Calculated properties

orthorhombic Zn₂AsN₃ (Cmc2₁, orthorhombic); DFT-r2SCAN; calculated band gap 1.94 eV
cubic Tl₂Ti₂O₇ (Fd3̄m, cubic); HSE06 with spin-orbit coupling; calculated band gap 0.64 eV
triclinic Ca₂LaYMg₂Ta₂O₁₂ (P1, triclinic); evGW0; calculated band gap 7.17 eV
orthorhombic InRuO₄ (P2₁2₁2, orthorhombic); DFT-r2SCAN; calculated band gap 0.39 eV
cubic Sc₆Co₈Ir₈Si₇ (Fm3̄m, cubic); DFT-r2SCAN; calculated band gap 0.00 eV
Co2In2Si3 (P-3m1); DFT-r2SCAN; calculated band gap 0.00 eV
tetragonal YInW₂N₆ (I4₁/a, tetragonal); DFT-r2SCAN; calculated band gap 1.07 eV
orthorhombic Mg₂NbN₃ (Cmcm, orthorhombic); DFT-HSE06; calculated band gap 1.18 eV
trigonal In₂WO₆ (P321, trigonal); DFT-HSE06; calculated band gap 4.24 eV
triclinic RbHgF₂ (P1̄, triclinic); HSEsol; calculated band gap 2.85 eV
C19N (P-1); DFT-HSE06; calculated band gap 0.41 eV
rhombohedral Sr₄PbO₆ (R3̄c, rhombohedral); DFT-HSE06; calculated band gap 3.55 eV
orthorhombic MnGeTe₂ (Pmn2₁, orthorhombic); DFT-HSE06; calculated band gap 0.77 eV
monoclinic Tl₈In₆Se₁₁ (Cm, monoclinic); HSE06+D3; calculated band gap 1.32 eV
trigonal Sr₂PtI₂ (P3̄m1, trigonal); DFT-HSE06; calculated band gap 2.15 eV
Ag3GaSiO5 (Cc); DFT-r2SCAN; calculated band gap 0.44 eV
tetragonal Zr₃SiO₈ (I4̄2m, tetragonal); DFT-r2SCAN; calculated band gap 4.53 eV
orthorhombic NiAlS₂ (I2₁2₁2₁, orthorhombic); DFT-r2SCAN; calculated band gap 0.19 eV
monoclinic Y₂NbS₅ (C2/c, monoclinic); r²SCAN+rVV10; calculated band gap 0.25 eV
tetragonal K₂Ba₂OTe₂ (I4/mmm, tetragonal); GW (G₀W₀@HSE06); calculated band gap 4.29 eV
MgSe (P4/nmm); r²SCAN+rVV10; calculated band gap 2.69 eV; vs measured: MgSe (zinc blende, F-43m): band gap = 4.05 eV (300 K)
Li9Ca2AlNF13 (I4mm); DFT-r2SCAN; calculated band gap 3.02 eV
BaAg2MnO6 (Pnma); DFT-r2SCAN; calculated band gap 0.30 eV
orthorhombic K₃AlSb₂ (Ibam, orthorhombic); G0W0 with spin-orbit coupling; calculated band gap 1.86 eV
hexagonal WOs₃ (P6̄m2, hexagonal); DFT-r2SCAN; calculated band gap 0.00 eV
MgB2O4 (C2/c); DFT-r2SCAN; calculated band gap 7.66 eV
BiNiO2F (Cm); DFT-HSE06; calculated band gap 3.18 eV
rhombohedral GeTe (R3m, rhombohedral); DFT-HSE06; calculated band gap 0.91 eV; vs measured: GeTe (distorted rock salt, R3m): band gap = 0.6 eV
Ag2TaNbTe5 (P3m1); r²SCAN+rVV10; calculated band gap 0.00 eV
Al2Ti3O5 (Pmma); r²SCAN+U; calculated band gap 0.13 eV
Al(N3)3 (R-3); DFT-HSE06; calculated band gap 4.61 eV
orthorhombic Tl₂TeO₆ (P2₁2₁2₁, orthorhombic); DFT-HSE06; calculated band gap 1.11 eV